Task: estimate the r2SCAN+U result for CaCoF6 in R-3.
Answer: volume 13 Å³ per atom

Q: What does r2SCAN+U give for hematophanite-type Pb4Fe3O8Br?
A: The volume is 15 Å³ per atom.

Q: What does DFT-r2SCAN give for Sr4Zr4O11 in P1?
A: The volume is 15 Å³ per atom.

Q: What does r2SCAN+rVV10 give for Ga3AsTe2Se in Cm?
A: The volume is 27 Å³ per atom.

Task: estimate the r2SCAN+U result for Mn3(AsO4)2 in P2_1/c.
Answer: volume 13 Å³ per atom
When Mn3(AsO4)2 (P21/c) is measured, the volume is 13.01 Å³/atom (293 K, diffraction).